DFT results

Task: estimate the r²SCAN result for BaZrO3 (I4/m, No. 87).
Answer: volume 17 Å³/atom
In experiments on BaZrO3 (Pm-3m), the volume is 14.73 Å³/atom (diffraction).

Q: What does LDA give for AsB3O6 (C2) (+2% uniaxial strain along [001])?
A: The volume is 10 Å³/atom.

Q: What does PET-OMat-S (machine-learned potential) give for NaSb3O9 (P6/mmm, No. 191)?
A: The volume is 15 Å³/atom.

Task: estimate the r²SCAN result for La2TiMnO6 (Fm-3m, No. 225) (remark: doubtful: it includes the strain energy of another functional's geometry).
Answer: E_f -3.2 eV atom⁻¹